Relaxed structures from a DFT study of Mo on Sn's site in SnO2 (P42/mnm)

They can include metastable forms and reference structures, such as a clean host or a free molecule. Learned potentials proposed many of the starting structures, and made any amorphous part.

A periodic cell (MoO48Sn23, charge +2), relaxed in r2SCAN with forces of up to 0.14 eV/Å left:
72
Lattice="9.5187 0 0 0 9.5187 0 0 0 9.6027" pbc="T T T"
Mo 0.002 0.002 0.001
O 1.468 6.206 -0.001
O 3.314 8.05 -0.001
O 8.628 0.889 1.439
O 0.889 8.63 1.444
O 3.813 0.912 1.591
Sn 2.393 2.392 1.604
Sn 7.108 2.411 1.591
O 0.914 3.814 1.591
O 5.671 3.85 1.6
O 3.849 5.669 1.601
O 8.607 5.704 1.591
Sn 2.41 7.109 1.59
Sn 7.13 7.129 1.603
O 5.706 8.607 1.591
Sn 0.002 -0.001 3.216
Sn 4.76 0 3.196
O 1.431 1.431 3.166
O 6.251 1.431 3.182
O 3.295 3.293 3.208
O 8.089 3.266 3.182
Sn 0.001 4.759 3.196
Sn 4.761 4.76 3.209
O 6.227 6.227 3.206
O 1.433 6.25 3.182
O 3.27 8.086 3.182
O 8.09 8.088 3.167
O 3.831 0.921 4.8
O 8.597 0.922 4.801
Sn 2.37 2.369 4.8
Sn 7.14 2.38 4.8
O 0.922 3.83 4.799
O 5.689 3.833 4.799
O 3.833 5.688 4.8
O 8.597 5.688 4.8
Sn 2.381 7.139 4.8
Sn 7.15 7.149 4.8
O 0.924 8.597 4.801
O 5.689 8.598 4.799
Sn 0.001 0.001 6.389
Sn 4.76 0 6.404
O 1.433 1.431 6.432
O 6.248 1.434 6.417
O 3.295 3.294 6.393
O 8.087 3.269 6.417
Sn 0.001 4.759 6.404
Sn 4.761 4.76 6.391
O 1.432 6.25 6.417
O 6.226 6.226 6.394
O 3.269 8.087 6.417
O 8.09 8.086 6.431
O 3.813 0.911 8.009
Sn 2.393 2.391 7.995
Sn 7.112 2.408 8.009
O 0.913 3.812 8.009
O 5.672 3.848 8
O 3.848 5.67 8
O 8.607 5.703 8.009
Sn 2.409 7.111 8.009
Sn 7.131 7.129 7.996
O 5.707 8.607 8.008
O 8.632 0.886 8.15
O 0.891 8.63 8.157
Sn 4.76 0 9.601
O 1.38 1.382 9.602
O 6.207 1.468 9.601
O 3.287 3.285 9.601
O 8.053 3.31 9.601
Sn 0.001 4.759 9.601
Sn 4.761 4.761 9.6
O 6.234 6.234 9.601
O 8.138 8.137 9.601

A periodic cell (MoO48Sn23), relaxed in r2SCAN with forces of up to 0.17 eV/Å left:
72
Lattice="9.5187 0 0 0 9.5187 0 0 0 9.6027" pbc="T T T"
O 1.46 6.206 0
O 3.314 8.059 -0.001
O 3.822 0.915 1.594
O 8.619 0.9 1.574
Sn 2.377 2.377 1.606
Sn 7.154 2.366 1.594
O 0.917 3.821 1.594
O 5.689 3.831 1.59
O 3.832 5.687 1.59
O 8.604 5.697 1.594
Sn 7.145 7.144 1.606
Sn 2.368 7.152 1.595
O 0.903 8.616 1.574
O 5.699 8.604 1.594
Sn 0.002 -0.001 3.212
O 6.218 1.45 3.196
O 1.467 1.466 3.205
O 3.311 3.31 3.193
O 8.07 3.3 3.195
Sn 0.001 4.759 3.2
Sn 4.761 4.76 3.192
O 1.45 6.218 3.196
O 6.21 6.21 3.192
O 3.301 8.068 3.196
O 8.055 8.053 3.205
Sn 4.76 9.518 3.2
O 3.846 0.933 4.799
O 8.588 0.931 4.801
Sn 2.395 2.394 4.8
Sn 7.137 2.382 4.8
O 0.935 3.846 4.8
O 5.684 3.836 4.8
O 3.836 5.683 4.8
O 8.585 5.672 4.799
Sn 2.383 7.136 4.8
Sn 7.126 7.125 4.799
O 0.933 8.588 4.801
O 5.674 8.584 4.8
Sn 0 0.002 6.389
Sn 4.76 0 6.399
O 1.466 1.466 6.394
O 6.218 1.451 6.404
O 3.312 3.309 6.406
O 8.069 3.3 6.404
Sn 0.001 4.759 6.399
Sn 4.761 4.76 6.407
O 1.45 6.218 6.404
O 6.21 6.21 6.407
O 3.301 8.069 6.404
O 8.055 8.053 6.394
O 3.821 0.915 8.006
O 8.616 0.903 8.025
Sn 2.377 2.376 7.994
Sn 7.153 2.366 8.005
O 0.917 3.821 8.006
O 5.689 3.831 8.009
O 3.831 5.688 8.009
O 8.604 5.697 8.006
Sn 7.146 7.144 7.994
Sn 2.367 7.153 8.006
O 0.901 8.618 8.027
O 5.699 8.603 8.005
Mo 0.002 0.002 9.601
Sn 4.76 -0.001 9.601
O 1.401 1.4 9.601
O 6.206 1.46 9.6
O 3.286 3.284 9.601
O 8.06 3.313 9.6
Sn 0.001 4.759 9.601
Sn 4.761 4.76 9.601
O 6.236 6.235 9.601
O 8.12 8.119 9.601

A periodic cell (MoO48Sn23, charge +1, atomic moments summing to 0.9 μB), relaxed in r2SCAN with forces of up to 0.11 eV/Å left:
72
Lattice="9.5187 0 0 0 9.5187 0 0 0 9.6027" pbc="T T T"
O 8.622 0.897 1.532
O 0.898 8.621 1.533
O 3.817 0.913 1.593
Sn 2.384 2.383 1.607
Sn 7.134 2.385 1.591
O 0.915 3.817 1.593
O 5.681 3.839 1.595
O 3.84 5.679 1.595
O 8.605 5.702 1.593
Sn 2.386 7.133 1.591
Sn 7.138 7.137 1.606
O 5.703 8.605 1.593
Sn 0.001 0 3.208
Sn 4.76 0 3.2
O 6.233 1.442 3.189
O 1.45 1.45 3.191
O 3.304 3.303 3.199
O 8.078 3.286 3.189
Sn 0.001 4.759 3.2
Sn 4.761 4.76 3.203
O 1.443 6.232 3.189
O 6.217 6.216 3.199
O 3.288 8.076 3.189
O 8.07 8.069 3.191
O 3.84 0.929 4.8
O 8.594 0.925 4.8
Sn 2.382 2.381 4.799
Sn 7.139 2.381 4.8
O 0.931 3.839 4.8
O 5.687 3.833 4.8
O 3.833 5.686 4.8
O 8.59 5.679 4.8
Sn 2.382 7.137 4.8
Sn 7.139 7.138 4.8
O 0.927 8.594 4.8
O 5.681 8.589 4.8
Sn 0.001 0 6.393
Sn 4.76 0 6.4
O 1.451 1.45 6.408
O 6.233 1.443 6.411
O 3.304 3.303 6.399
O 8.077 3.287 6.41
Sn 0.001 4.759 6.4
Sn 4.761 4.76 6.397
O 1.443 6.232 6.411
O 6.217 6.216 6.4
O 3.287 8.076 6.41
O 8.07 8.069 6.408
O 3.817 0.913 8.006
Sn 2.384 2.382 7.992
Sn 7.134 2.385 8.009
O 0.915 3.816 8.006
O 5.68 3.84 8.005
O 3.84 5.679 8.005
O 8.606 5.702 8.006
Sn 2.386 7.134 8.009
Sn 7.138 7.136 7.993
O 5.704 8.605 8.006
O 8.622 0.897 8.066
O 0.898 8.622 8.067
Mo 0.001 0.001 9.601
Sn 4.76 0 9.601
O 1.386 1.385 9.601
O 6.21 1.459 9.601
O 3.284 3.283 9.601
O 8.061 3.309 9.601
Sn 0.001 4.759 9.601
Sn 4.76 4.76 9.601
O 1.46 6.209 9.601
O 6.237 6.237 9.601
O 3.311 8.06 9.601
O 8.134 8.133 9.601

A periodic cell (MoO96Sn47, charge +2), relaxed in r2SCAN:
144
Lattice="-9.5187 -9.5187 0 9.5187 -9.5187 0 0 -9.5187 9.6027" pbc="T T T"
Mo 0.001 -19.036 0.002
O -1.456 -15.735 0
Sn 0.001 -14.269 0
O -3.307 -12.825 0
O 1.463 -12.832 0
O -6.215 -10.975 0
O -1.457 -10.976 0
O 3.313 -10.982 0
Sn -4.75 -9.517 0
Sn 0 -9.519 0
Sn 4.75 -9.52 0
O -8.139 -8.138 0
O -3.313 -8.055 0
O 1.457 -8.061 0
O 6.215 -8.062 0
O -6.235 -6.236 0
O -1.463 -6.206 0
O 3.307 -6.211 0
Sn -4.759 -4.759 0
Sn -0.001 -4.768 0
Sn 4.759 -4.759 -0.001
O -3.283 -3.283 0
O 1.457 -3.303 0
O -1.381 -1.38 -0.001
O -0.889 -18.15 1.45
O -8.63 -10.408 1.451
Sn -2.41 -16.627 1.591
Sn 2.392 -16.645 1.61
O -3.842 -15.194 1.602
O 0.917 -15.233 1.588
O -5.676 -13.361 1.603
O -0.926 -13.363 1.603
O 3.839 -13.358 1.598
Sn -7.109 -11.928 1.591
Sn -2.381 -11.9 1.598
Sn 2.38 -11.898 1.6
Sn 7.128 -11.909 1.609
O -3.844 -10.444 1.603
O 0.926 -10.444 1.6
O 5.715 -10.434 1.588
O -5.715 -8.603 1.588
O -0.926 -8.593 1.6
O 3.845 -8.593 1.603
Sn -2.38 -7.139 1.6
Sn 2.382 -7.137 1.598
O -3.839 -5.679 1.598
O 0.926 -5.674 1.603
O -0.916 -3.804 1.588
O -1.431 -20.468 3.169
Sn 0.002 -19.038 3.228
O -3.268 -17.606 3.18
O 1.431 -17.605 3.169
O -1.43 -15.769 3.18
O -6.214 -15.733 3.199
O 3.296 -15.742 3.209
Sn -4.759 -14.278 3.208
Sn 0.005 -14.281 3.199
Sn 4.76 -14.277 3.202
O -8.088 -12.787 3.181
O -3.305 -12.823 3.2
O 1.459 -12.828 3.202
O 6.224 -12.813 3.209
O -1.453 -10.972 3.201
O 3.31 -10.978 3.202
O -6.251 -10.949 3.181
Sn -4.763 -9.513 3.199
Sn 0 -9.518 3.192
Sn 4.763 -9.524 3.199
O -3.31 -8.059 3.202
O 1.454 -8.065 3.201
O -1.459 -6.209 3.202
Sn -0.005 -4.756 3.199
O -0.922 -22.867 4.802
Sn -2.376 -21.413 4.811
O -3.83 -19.96 4.802
O 0.926 -19.963 4.797
O -0.925 -18.112 4.796
O 3.829 -18.116 4.802
Sn -2.38 -16.657 4.8
Sn 2.376 -16.661 4.811
Sn 7.138 -16.656 4.802
O -3.833 -15.204 4.8
O 0.922 -15.208 4.802
O 5.686 -15.204 4.802
O -5.685 -13.352 4.8
O 3.833 -13.351 4.802
O -0.923 -13.349 4.8
Sn -7.138 -11.9 4.801
Sn -2.376 -11.895 4.792
Sn 2.381 -11.899 4.802
O -3.83 -10.44 4.801
O 0.926 -10.443 4.808
O -0.925 -8.593 4.807
O 3.83 -8.595 4.8
Sn 2.376 -7.142 4.792
O 0.923 -5.688 4.8
Sn 0.005 -23.8 6.403
O 1.459 -22.347 6.401
O -1.453 -20.49 6.402
O 3.31 -20.497 6.401
Sn -4.763 -19.032 6.403
Sn 0 -19.037 6.412
Sn 4.763 -19.042 6.403
O -3.31 -17.578 6.4
O 1.453 -17.584 6.402
O 6.25 -17.606 6.422
O 8.088 -15.769 6.422
O -6.223 -15.741 6.393
O -1.459 -15.728 6.4
O 3.305 -15.733 6.403
Sn -4.759 -14.278 6.4
Sn -0.005 -14.275 6.403
Sn 4.759 -14.278 6.395
O -3.296 -12.814 6.394
O 1.431 -12.787 6.422
O 6.214 -12.823 6.403
O -1.432 -10.951 6.433
O 3.269 -10.95 6.422
Sn -0.001 -9.518 6.377
O 1.433 -8.086 6.433
O 0.916 -24.752 8.014
O -0.926 -22.882 7.999
O 3.839 -22.877 8.005
Sn -2.381 -21.419 8.005
Sn 2.38 -21.417 8.002
O -3.844 -19.963 7.999
O 0.926 -19.963 8.003
O 5.715 -19.953 8.014
O -5.715 -18.121 8.014
O -0.926 -18.111 8.003
O 3.844 -18.112 7.999
Sn -2.38 -16.657 8.002
Sn 2.381 -16.656 8.005
Sn -7.127 -16.646 7.992
Sn 7.11 -16.628 8.011
O -3.839 -15.198 8.005
O 0.926 -15.193 7.999
O 5.677 -15.195 8
O 3.842 -13.361 8
O -0.916 -13.323 8.014
Sn -2.39 -11.909 7.992
Sn 2.408 -11.927 8.012
O 8.631 -18.149 8.148
O 0.889 -10.406 8.15

A periodic cell (MoO96Sn47, charge +1, atomic moments summing to 0.9 μB), relaxed in r2SCAN:
144
Lattice="-9.5187 -9.5187 0 9.5187 -9.5187 0 0 -9.5187 9.6027" pbc="T T T"
O -1.452 -15.735 0
Sn -0.003 -14.272 0
O -3.304 -12.823 0
O 1.459 -12.828 0
O -6.216 -10.971 0
O -1.456 -10.975 0
O 3.31 -10.978 0
Sn -4.753 -9.521 0
Sn 0 -9.519 0
Sn 4.753 -9.516 0
O -8.138 -8.137 0
O -3.31 -8.06 0
O 1.456 -8.063 0
O 6.216 -8.066 0
O -6.236 -6.236 0
O -1.459 -6.209 0
O 3.304 -6.214 0
Sn -4.759 -4.759 0
Sn 0.003 -4.766 0
Sn 4.759 -4.759 0
O -3.283 -3.283 0
O 1.452 -3.302 0
O -1.381 -1.381 0
Mo 0 0 0
O -0.896 -18.142 1.534
O -8.624 -10.415 1.534
Sn -2.385 -16.652 1.594
Sn 2.384 -16.654 1.611
O -3.835 -15.202 1.601
O 0.919 -15.224 1.591
O -5.684 -13.354 1.601
O -0.923 -13.357 1.603
O 3.837 -13.356 1.596
Sn -7.134 -11.904 1.594
Sn -2.38 -11.899 1.6
Sn 2.379 -11.898 1.6
Sn 7.135 -11.902 1.611
O -3.839 -10.442 1.603
O 0.925 -10.444 1.6
O 5.705 -10.438 1.591
O -5.705 -8.6 1.591
O -0.925 -8.594 1.6
O 3.839 -8.596 1.603
Sn -2.379 -7.14 1.6
Sn 2.38 -7.138 1.6
O -3.837 -5.681 1.596
O 0.923 -5.68 1.603
O -0.919 -3.813 1.591
O -1.449 -20.487 3.191
Sn 0 -19.037 3.211
O -3.285 -17.597 3.191
O 1.449 -17.588 3.19
O -1.44 -15.753 3.191
O -6.214 -15.733 3.2
O 3.303 -15.735 3.204
Sn -4.759 -14.278 3.2
Sn 0.003 -14.281 3.2
Sn 4.76 -14.278 3.203
O -8.078 -12.803 3.191
O -3.305 -12.823 3.2
O 1.459 -12.828 3.2
O 6.216 -12.821 3.204
O -6.234 -10.959 3.191
O -1.454 -10.973 3.201
O 3.309 -10.977 3.2
Sn -4.763 -9.516 3.2
Sn 0 -9.519 3.197
Sn 4.763 -9.522 3.2
O -3.309 -8.06 3.2
O 1.455 -8.064 3.201
O -1.458 -6.209 3.2
Sn -0.003 -4.756 3.2
Sn -2.379 -21.417 4.807
O 0.925 -19.962 4.8
O -0.925 -18.112 4.8
O 3.834 -18.112 4.803
Sn -2.38 -16.657 4.801
Sn 2.379 -16.658 4.807
O -3.834 -15.203 4.8
O 0.925 -15.203 4.803
O 5.685 -15.203 4.803
O -5.685 -13.353 4.8
O -0.925 -13.353 4.8
O 3.834 -13.353 4.803
O 8.593 -13.353 4.803
Sn -7.138 -11.899 4.801
Sn -2.379 -11.898 4.796
Sn 2.38 -11.899 4.802
O -3.835 -10.444 4.8
O 0.925 -10.444 4.803
O 5.684 -10.444 4.803
O -0.925 -8.594 4.803
O 3.835 -8.593 4.8
Sn -2.38 -7.138 4.802
Sn 2.379 -7.139 4.796
O 0.925 -5.684 4.8
Sn 0.003 -23.8 6.402
O 1.458 -22.347 6.403
O -1.454 -20.492 6.402
O 3.309 -20.496 6.403
Sn -4.763 -19.034 6.402
Sn 0 -19.037 6.405
Sn 4.763 -19.04 6.402
O -3.309 -17.579 6.403
O 1.454 -17.583 6.402
O 6.234 -17.597 6.412
O 8.078 -15.753 6.412
O -6.216 -15.735 6.399
O -1.459 -15.728 6.403
O 3.305 -15.733 6.403
Sn -4.759 -14.278 6.4
Sn -0.003 -14.274 6.402
Sn 4.759 -14.278 6.403
O -3.303 -12.821 6.399
O 1.44 -12.803 6.412
O 6.214 -12.823 6.403
O -1.449 -10.968 6.412
O 3.285 -10.959 6.412
Sn 0 -9.519 6.392
O 1.45 -8.069 6.412
O 0.919 -24.743 8.012
O -0.923 -22.876 8
O 3.837 -22.875 8.007
Sn -2.38 -21.417 8.003
Sn 2.379 -21.416 8.003
O -3.839 -19.96 8
O 0.925 -19.962 8.002
O 5.705 -19.956 8.012
O -5.705 -18.118 8.012
O -0.925 -18.112 8.003
O 3.839 -18.114 8
Sn -7.135 -16.654 7.992
Sn -2.379 -16.658 8.003
Sn 2.38 -16.657 8.003
Sn 7.134 -16.652 8.009
O -3.837 -15.2 8.007
O 0.923 -15.199 8
O 5.684 -15.202 8.002
O 3.835 -13.354 8.002
O -0.919 -13.332 8.012
Sn -2.384 -11.902 7.992
Sn 2.385 -11.903 8.009
O 8.623 -18.141 8.069
O 0.896 -10.414 8.069

A periodic cell (MoO48Sn23, charge +2), relaxed in HSE06 with forces of up to 0.13 eV/Å left:
72
Lattice="9.5187 0 0 0 9.5187 0 0 0 9.6027" pbc="T T T"
Mo 0.002 0.002 0.002
O 8.636 0.882 1.433
O 0.883 8.636 1.437
O 3.816 0.912 1.591
Sn 2.39 2.389 1.61
Sn 7.105 2.414 1.587
O 0.913 3.816 1.591
O 5.668 3.853 1.599
O 3.853 5.666 1.599
O 8.607 5.702 1.591
Sn 2.414 7.105 1.587
Sn 7.132 7.131 1.609
O 5.704 8.607 1.591
Sn 0.002 -0.001 3.221
Sn 4.76 0 3.196
O 1.43 1.43 3.172
O 6.25 1.438 3.179
O 3.294 3.292 3.207
O 8.082 3.268 3.179
Sn 0.001 4.759 3.196
Sn 4.76 4.76 3.21
O 1.439 6.25 3.18
O 6.228 6.227 3.206
O 3.27 8.08 3.18
O 8.091 8.09 3.172
O 3.833 0.919 4.799
O 8.597 0.922 4.801
Sn 2.373 2.372 4.8
Sn 7.138 2.381 4.8
O 0.92 3.832 4.8
O 5.687 3.834 4.799
O 3.835 5.686 4.8
O 8.6 5.686 4.8
Sn 2.382 7.137 4.8
Sn 7.148 7.146 4.8
O 0.924 8.597 4.802
O 5.688 8.599 4.8
Sn 0.001 0.001 6.385
Sn 4.76 0 6.403
O 1.432 1.43 6.427
O 6.249 1.44 6.42
O 3.294 3.293 6.393
O 8.081 3.269 6.42
Sn 0.001 4.759 6.403
Sn 4.761 4.759 6.39
O 1.439 6.25 6.42
O 6.227 6.227 6.394
O 3.27 8.08 6.42
O 8.09 8.088 6.426
O 3.816 0.911 8.008
Sn 2.39 2.389 7.989
Sn 7.107 2.412 8.012
O 0.913 3.815 8.008
O 5.668 3.852 8.001
O 3.852 5.667 8
O 8.608 5.702 8.008
Sn 2.413 7.107 8.012
Sn 7.132 7.131 7.99
O 5.704 8.608 8.008
O 8.638 0.881 8.159
O 0.884 8.636 8.165
Sn 4.76 0 9.601
O 1.375 1.376 9.601
O 6.208 1.471 9.601
O 3.279 3.278 9.601
O 8.05 3.31 9.601
Sn 0.001 4.759 9.601
Sn 4.76 4.76 9.6
O 1.472 6.207 9.601
O 6.241 6.241 9.601
O 3.313 8.047 9.601
O 8.143 8.142 9.601

A periodic cell (MoO48Sn23, charge +1, net moment 1 μB), relaxed in HSE06 with forces of up to 0.11 eV/Å left:
72
Lattice="9.5187 0 0 0 9.5187 0 0 0 9.6027" pbc="T T T"
O 8.629 0.89 1.525
O 0.891 8.629 1.526
O 3.819 0.912 1.591
Sn 2.381 2.38 1.612
Sn 7.136 2.384 1.593
O 0.913 3.818 1.592
O 5.679 3.841 1.592
O 3.842 5.678 1.592
O 8.607 5.7 1.591
Sn 2.385 7.135 1.593
Sn 7.14 7.139 1.611
O 5.701 8.607 1.592
Sn 0.001 0 3.206
Sn 4.76 0 3.197
O 6.234 1.446 3.189
O 1.451 1.451 3.192
O 3.301 3.3 3.201
O 8.074 3.285 3.189
Sn 0.001 4.759 3.197
Sn 4.76 4.759 3.199
O 1.447 6.234 3.189
O 6.22 6.219 3.201
O 3.286 8.072 3.189
O 8.069 8.069 3.192
O 3.842 0.925 4.8
O 8.598 0.921 4.8
Sn 2.38 2.379 4.8
Sn 7.14 2.38 4.8
O 0.926 3.841 4.8
O 5.684 3.837 4.8
O 3.837 5.683 4.8
O 8.594 5.677 4.8
Sn 2.381 7.139 4.8
Sn 7.141 7.14 4.8
O 0.922 8.598 4.8
O 5.678 8.594 4.8
Sn 0.001 0 6.394
Sn 4.76 0 6.402
O 6.234 1.447 6.41
O 1.451 1.45 6.408
O 3.301 3.3 6.399
O 8.073 3.285 6.41
Sn 0.001 4.759 6.402
Sn 4.76 4.759 6.401
O 1.447 6.234 6.41
O 6.22 6.219 6.399
O 3.286 8.073 6.41
O 8.07 8.068 6.408
O 3.819 0.912 8.008
Sn 2.381 2.38 7.988
Sn 7.136 2.384 8.006
O 0.913 3.818 8.008
O 5.679 3.841 8.007
O 3.842 5.678 8.007
O 8.608 5.7 8.008
Sn 2.385 7.135 8.006
Sn 7.14 7.139 7.988
O 5.702 8.607 8.008
O 8.629 0.89 8.074
O 0.891 8.629 8.075
Mo 0.001 0 9.601
Sn 4.76 0 9.601
O 1.378 1.377 9.601
O 6.215 1.461 9.601
O 3.276 3.275 9.601
O 8.059 3.304 9.601
Sn 0.001 4.759 9.601
Sn 4.76 4.759 9.601
O 1.462 6.215 9.601
O 6.244 6.244 9.601
O 3.305 8.057 9.601
O 8.143 8.142 9.601

A periodic cell (MoO48Sn23, net moment 2 μB), relaxed in HSE06:
72
Lattice="9.5187 0 0 0 9.5187 0 0 0 9.6027" pbc="T T T"
O 3.829 0.915 1.596
O 8.606 0.913 1.577
Sn 2.374 2.372 1.598
Sn 7.146 2.374 1.595
O 0.916 3.828 1.596
O 5.683 3.837 1.596
O 3.838 5.681 1.596
O 8.604 5.69 1.596
Sn 2.375 7.145 1.596
Sn 7.148 7.146 1.598
O 0.916 8.604 1.582
O 5.692 8.604 1.596
Sn 0.002 -0.001 3.193
Sn 4.761 0 3.198
O 1.459 1.459 3.2
O 6.219 1.457 3.197
O 3.301 3.3 3.195
O 8.063 3.3 3.197
Sn 0.001 4.759 3.198
Sn 4.76 4.76 3.198
O 1.458 6.218 3.198
O 6.219 6.219 3.195
O 3.302 8.061 3.198
O 8.061 8.06 3.2
O 3.841 0.923 4.799
O 8.6 0.92 4.799
Sn 2.383 2.382 4.8
Sn 7.141 2.378 4.799
O 0.925 3.84 4.8
O 5.683 3.837 4.8
O 3.838 5.682 4.8
O 8.596 5.678 4.799
Sn 2.379 7.141 4.8
Sn 7.137 7.136 4.8
O 0.921 8.599 4.801
O 5.68 8.595 4.8
Sn 0 0.001 6.407
Sn 4.76 0 6.401
O 1.459 1.458 6.4
O 6.218 1.458 6.402
O 3.301 3.3 6.405
O 8.062 3.301 6.402
Sn 0.001 4.76 6.401
Sn 4.761 4.759 6.401
O 1.458 6.219 6.403
O 6.219 6.219 6.405
O 3.301 8.062 6.403
O 8.062 8.06 6.4
O 3.828 0.915 8.004
O 8.604 0.915 8.018
Sn 2.373 2.373 8.002
Sn 7.146 2.374 8.004
O 0.916 3.828 8.004
O 5.683 3.837 8.003
O 3.838 5.681 8.003
O 8.604 5.691 8.004
Sn 2.375 7.145 8.005
Sn 7.147 7.147 8.002
O 0.914 8.605 8.022
O 5.692 8.604 8.004
Mo 0.001 0.001 9.601
Sn 4.76 0 9.601
O 1.419 1.419 9.601
O 6.21 1.463 9.601
O 3.292 3.29 9.601
O 8.057 3.309 9.601
Sn 0.001 4.759 9.601
Sn 4.761 4.76 9.601
O 1.463 6.21 9.601
O 6.229 6.229 9.601
O 3.31 8.056 9.601
O 8.101 8.1 9.601

A periodic cell (MoO48Sn23), relaxed in HSE06:
72
Lattice="9.5187 0 0 0 9.5187 0 0 0 9.6027" pbc="T T T"
O 3.824 0.912 1.595
O 8.617 0.902 1.584
Sn 2.372 2.371 1.605
Sn 7.156 2.364 1.594
O 0.913 3.823 1.595
O 5.685 3.835 1.591
O 3.836 5.683 1.591
O 8.607 5.696 1.595
Sn 7.149 7.148 1.605
Sn 2.365 7.155 1.594
O 0.904 8.616 1.584
O 5.697 8.607 1.595
Sn 0.001 0 3.202
Sn 4.76 0 3.2
O 1.467 1.466 3.204
O 6.219 1.456 3.197
O 3.305 3.304 3.194
O 8.064 3.301 3.197
Sn 0.001 4.759 3.2
Sn 4.761 4.759 3.193
O 1.456 6.218 3.197
O 6.215 6.215 3.194
O 3.302 8.063 3.197
O 8.054 8.053 3.204
O 3.846 0.928 4.8
O 8.596 0.924 4.8
Sn 2.388 2.388 4.8
Sn 7.139 2.381 4.8
O 0.929 3.845 4.8
O 5.682 3.839 4.8
O 3.839 5.68 4.8
O 8.591 5.674 4.8
Sn 2.381 7.138 4.8
Sn 7.132 7.131 4.8
O 0.925 8.595 4.8
O 5.675 8.591 4.8
Sn 0.001 0 6.398
Sn 4.76 0 6.399
O 1.467 1.466 6.395
O 6.218 1.456 6.402
O 3.305 3.304 6.406
O 8.064 3.301 6.402
Sn 0.001 4.759 6.399
Sn 4.76 4.76 6.406
O 1.456 6.218 6.402
O 6.216 6.215 6.406
O 3.302 8.063 6.402
O 8.054 8.052 6.395
O 3.824 0.912 8.005
O 8.617 0.903 8.015
Sn 2.372 2.371 7.994
Sn 7.156 2.364 8.006
O 0.913 3.823 8.005
O 5.684 3.835 8.009
O 3.836 5.683 8.008
O 8.608 5.696 8.005
Sn 7.149 7.148 7.995
Sn 2.365 7.155 8.006
O 0.903 8.616 8.015
O 5.697 8.607 8.005
Mo 0.002 0.001 9.601
Sn 4.76 0 9.601
O 1.396 1.395 9.601
O 6.21 1.462 9.601
O 3.28 3.278 9.601
O 8.059 3.309 9.601
Sn 0.001 4.759 9.601
Sn 4.761 4.76 9.601
O 1.462 6.209 9.601
O 6.241 6.24 9.601
O 3.311 8.057 9.601
O 8.124 8.123 9.601

A periodic cell (MoO48Sn23, charge +2), relaxed in DD-RSH-CAM:
72
Lattice="9.5187 0 0 0 9.5187 0 0 0 9.6027" pbc="T T T"
Mo 0.002 0.001 0.001
O 8.64 0.879 1.427
O 0.88 8.64 1.431
O 3.82 0.911 1.592
Sn 2.386 2.385 1.606
Sn 7.103 2.417 1.588
O 0.912 3.82 1.592
O 5.665 3.855 1.598
O 3.855 5.663 1.598
O 8.609 5.699 1.592
Sn 2.417 7.102 1.588
Sn 7.135 7.135 1.605
O 5.7 8.608 1.592
Sn 0.002 -0.001 3.217
Sn 4.76 0 3.195
O 1.432 1.432 3.173
O 6.249 1.445 3.18
O 3.289 3.288 3.204
O 8.075 3.27 3.18
Sn 0.001 4.759 3.195
Sn 4.761 4.76 3.209
O 1.446 6.248 3.18
O 6.232 6.231 3.204
O 3.272 8.073 3.18
O 8.088 8.087 3.173
O 3.834 0.916 4.8
O 8.601 0.918 4.801
Sn 2.374 2.373 4.8
Sn 7.139 2.381 4.8
O 0.918 3.834 4.8
O 5.684 3.837 4.8
O 3.838 5.682 4.8
O 8.603 5.685 4.8
Sn 2.382 7.138 4.8
Sn 7.146 7.145 4.8
O 0.92 8.601 4.802
O 5.686 8.602 4.8
Sn 0 0.001 6.388
Sn 4.76 0 6.404
O 1.434 1.432 6.426
O 6.247 1.446 6.419
O 3.29 3.289 6.395
O 8.074 3.271 6.419
Sn 0.001 4.759 6.404
Sn 4.761 4.76 6.391
O 1.446 6.247 6.419
O 6.231 6.231 6.396
O 3.272 8.074 6.419
O 8.088 8.086 6.426
O 3.82 0.911 8.008
Sn 2.386 2.385 7.993
Sn 7.105 2.415 8.012
O 0.912 3.819 8.008
O 5.665 3.854 8.002
O 3.855 5.664 8.002
O 8.609 5.699 8.007
Sn 2.416 7.104 8.012
Sn 7.136 7.135 7.994
O 5.7 8.608 8.007
O 8.641 0.878 8.166
O 0.88 8.639 8.17
Sn 4.76 0 9.601
O 1.37 1.37 9.601
O 6.207 1.478 9.601
O 3.273 3.272 9.601
O 8.043 3.312 9.601
Sn 0.001 4.759 9.601
Sn 4.76 4.76 9.601
O 1.478 6.206 9.601
O 6.247 6.246 9.601
O 3.313 8.041 9.602
O 8.149 8.148 9.601
